Computed values

At the r²SCANh level, BiNiHo (F-43m) (remark: 4f levels left out) shows a theoretical band gap of 0.56 eV.

At the band alignment (HSE06, as a correction to r²SCAN+rVV10) level, BeMgSi2P4(110) surface (I-4) (remark: from the mean of two faces 0.8 eV apart) shows a HER driving force of conduction-band electrons at pH 7 from HSE06 of 0.04 eV, a HSE06 driving force for water oxidation at pH 7 of 0.69 eV and a lower of the HER and OER driving forces at pH 7 for the most stable facet (HSE06) of 0.04 eV.

At the DFT (r2SCAN) level, ScCl3 (P-31m) shows an E_f of -2.44 eV atom⁻¹. In experiments on ScCl3 (R-3), the formation enthalpy is -220.8 kcal/mol (298 K).

According to r²SCAN+U+rVV10, VCdCuO4 (Cmcm) has a V/N of 12.4 Å³ per atom. When it is measured, the volume is 12.72 Å³/atom (diffraction).

At the r²SCAN+rVV10 level, Ba2GeSe4 (Ama2) shows a V/N of 32.0 Å³ per atom. When Ba2GeSe4 (P21/m) is measured, the volume is 30.72 Å³/atom (diffraction).

At the DFT (r2SCAN) level, Ba3SbBO3 (P63/mmc) shows a V/N of 24.8 Å³ per atom.

At the r²SCAN+rVV10 level, SnCdCu2Te2Se2 (C2) shows a V/N of 26.9 Å³ per atom.

According to DFT (r2SCAN), Sr2CuTeO6 (I4/m) has an E_f of -2.02 eV atom⁻¹.